Simulation summary

With r²SCAN+rVV10, we obtain for HfWVIrO8 [Pmmm, no. 47] a magnetic moment of 0.02 μB/atom.
With DFT-PBEsol, we obtain for the (110) surface plane of titanium iridium silicide TiIrSi2 [Pmc21, no. 26] (8.9 Å film) a work function of 4.74 eV.
Calculations on the (010) surface of cotunnite-type CaH2 [Pnma] (3.5 Å film) with DFT-HSE06 yield a computed smallest direct gap of 4.701 eV.
Calculations on P substituting for Se (site 1 of 4) in Pb3Sn2SSe4 [R3m] (25% P) with LDA (VWN) yield a computed gap between filled and empty levels of 0.000 eV.
With DFT-PBEsol, we obtain for the chromium iron boride CrFeB2 [Pmc21, no. 26] a density of states within about 0.2 eV of the Fermi level of 0.741 states/eV per atom, a spin polarisation near the Fermi level of -10.60 % and a largest spin moment on one atom of 1.409 μB.
With DFT-PBE, we obtain for vanadium at the Mo position in tungsten molybdenum oxide WMoO6 [Amm2, no. 38] (1 in 4) a substitution energy of 0.94 eV.
With DFT-r2SCAN, we obtain for the Bi_{S} defect (site 2 of 2) in Zn2SSe [R3m, no. 160] (1 in 8) a substitution energy of 3.67 eV.
Calculations on the (010) digold trioxide surface [Fdd2, no. 43] (12.8 Å film) with DFT-PBE yield an electron affinity of 6.29 eV.
Calculations on the (0001) surface of beta-Ge3N4 [P63/m] (7.7 Å film) with PBE0@PBE yield a computed band gap of 2.80 eV.
With PET-OMAD-S+D3(BJ) (machine-learned potential), we obtain for In6P3Sb2As [P31m, no. 157] a volume of 27.8 Å³/atom.
With PET-OMAD-S (machine-learned potential), we obtain for germanium a longitudinal speed of sound in a polycrystal of 4.683 km/s, a transverse speed of sound in a polycrystal of 2.734 km/s and an elastic Debye temperature of 318.4 K. In experiments on Ge (Fd-3m), the longitudinal speed of sound is 5400 m/s (low frequency), the transverse speed of sound is 3.1 km/s (293 K) and the Debye temperature is 374 K (compiled low-temperature limit).
Calculations on the indium gallium nitride InGa3N4 [Cm, no. 8] with optB86b-vdW yield a computed band gap of 1.04 eV. Experimentally, InGa3N4 (alloy, P63mc) has a band gap of 2.55 eV (film, 105 nm, 295 K, optical transmission).
With DFT-PBEsol, we obtain for In2AlNSb2 [P3m1, no. 156] a lattice constant a of 4.133 Å, a lattice constant c of 10.38 Å, a density of 5.559 g/cm³, a mean distance to the nearest neighbour of 2.376 Å and a shortest distance between two atoms of 1.863 Å.
Calculations on a neutral Ta-on-Zn antisite (14-fold site) in Ta4Zn5 [I4/mmm] (27-atom cell) with DFT-PBE yield a density of states within about 0.4 eV of the Fermi level of 0.535 states/eV per atom.
With PET-MAD-S 1.6 (machine-learned potential), we obtain for the (100) NbSiAs surface [P4/nmm, no. 129] (10.5 Å film) a surface energy of 2.00 J/m2.
With LDA (VWN), we obtain for a 2D sheet of tungsten molybdenum telluride WMoTe4 [Pmma, no. 51] (2 layers) (remark: doubtful) a hole mass (harmonic mean over directions) of 0.549 m_e.